DFT results

Within GFN1-xTB (tight binding), B$_2$NP (#156) (at 1.5 GPa) is found to have a V/N of 9.7 Å³/atom. FePtPdNi (#47) (-2% uniaxial strain along [001]) was studied in PET-OMat-S (machine-learned potential), where its V/N equals 13.5 Å³/atom. Cs$_3$HI$_2$ (#123) was studied in PET-OMat-S+D3(BJ) (machine-learned potential), where its V/N equals 54.7 Å³/atom. CuPt-ordered InAlP$_2$ was studied in PET-OMAD-S (machine-learned potential), where its V/N equals 22.8 Å³/atom. Within rigid-ion Morse (force field), tin dioxide (#87) is found to have a V/N of 15.1 Å³/atom. Measurements on SnO2 (P42/mnm) find a volume of 11.91 Å³/atom (diffraction). Within DFT (PBEsol), Zn$_2$STe (#160) (-1.6% biaxial strain in the (0001) plane) is found to have a V/N of 23.0 Å³/atom. SnGe$_7$O$_8$ (#8) was studied in r2SCAN+rVV10, where its V/N equals 15.8 Å³/atom. MnRuPtNi$_5$ (#71) was studied in PET-OMat-S (machine-learned potential), where its V/N equals 12.2 Å³/atom. Within SevenNet-0 (machine-learned potential), HgMg$_3$S$_4$ (#156) is found to have a V/N of 24.1 Å³/atom. Ge$_4$SSe$_3$ (#6) was studied in DFT-LDA, where its V/N equals 21.1 Å³/atom. WGeSi (#8) was studied in DFT (PBEsol), where its V/N equals 14.2 Å³/atom. Within DFT (PBE), MgCdZn2O4 (Amm2) (-1.2% biaxial strain in the (001) plane) is found to have a V/N of 13.9 Å³/atom. GeSi$_3$O$_8$ (#143) (+1.6% uniaxial strain along [0001]) was studied in MACE-MPA-0 (machine-learned potential), where its V/N equals 16.8 Å³/atom. Within MACE-MPA-0 (machine-learned potential), Sc2AlN3 (P-3m1) (+2% uniaxial strain along [1-100]) is found to have a V/N of 10.6 Å³/atom. La$_3$YAl$_4$O$_{12}$ (#229) was studied in PET-OMat-S (machine-learned potential), where its V/N equals 10.9 Å³/atom. Within Stillinger-Weber (force field), Zn$_2$SSe (#156) (at 2 GPa) is found to have a V/N of 20.8 Å³/atom. Within DFT (PBEsol), Pd2IrNiGe2 (P-6m2) is found to have a V/N of 13.9 Å³/atom. B2 AuZn (#221) (at 5 GPa) was studied in PET-OMat-S (machine-learned potential), where its V/N equals 15.5 Å³/atom. In experiments on AuZn (Pm-3m) at ambient pressure, the volume is 15.58 Å³/atom (diffraction). Within MACE-MPA-0 (machine-learned potential), KScZr2O6 (Pmm2) is found to have a V/N of 14.9 Å³/atom. HS (#186) was studied in DFT-LDA, where its V/N equals 11.7 Å³/atom. Ge$_2$Si (#119) (-2% biaxial strain in the (110) plane) was studied in DFT-LDA, where its V/N equals 21.0 Å³/atom. Within PET-OMAD-S (machine-learned potential), Ga$_3$AlN$_4$ (#6) (at 16 GPa) is found to have a V/N of 10.4 Å³/atom. Pd$_4$AuAgSn$_4$ (#6) was studied in DFT-LDA, where its V/N equals 18.6 Å³/atom. Pb$_3$Se$_2$Te (#12) (+1% biaxial strain in the (001) plane) was studied in PET-OMat-S (machine-learned potential), where its V/N equals 32.1 Å³/atom.